DFT results

Compound & Symmetry & Method & V/N [Å^3/atom] & experimental value \\
\hline
BaCO3 & P63/m & r²SCAN+rVV10 & 16 & BaCO3 (Pnma): volume 15.23 Å³/atom (298 K, diffraction) \\
Cs$_{2}$La$_{2}$O$_{10}$Ti$_{3}$ & I4/mmm & r²SCAN & 15 & - \\
CuFe$_{2}$LiPd$_{4}$ & R$\bar{3}$m & r²SCAN & 13 & - \\
AuPb$_{4}$Rb$_{3}$ & Pmmn & r²SCAN+rVV10 & 40 & - \\
CuNaO$_{2}$ & C2/m & r²SCAN & 11 & volume 11.44 Å³/atom (diffraction) \\
As$_{7}$Rb$_{3}$ & R3m & HSEsol & 36 & As7Rb3 (P21/c): volume 33.38 Å³/atom (diffraction) \\
NaNiO$_{2}$ & Pmmn & r²SCAN+U & 10 & NaNiO2 (C2/m): volume 9.98 Å³/atom (diffraction) \\
IPbSr & P4/nmm & r²SCAN & 36 & - \\
B$_{4}$C$_{7}$Ta$_{9}$ & R$\bar{3}$m & r²SCAN & 11 & - \\
Er3NiPd2Sn3 & P-62m & GGA-PBE & 21 & - \\
BBe$_{2}$LiO$_{4}$ & Pmn2$_{1}$ & r²SCAN & 7 & - \\
Br$_{6}$LuY & R$\bar{3}$ & r²SCAN+rVV10 & 31 & - \\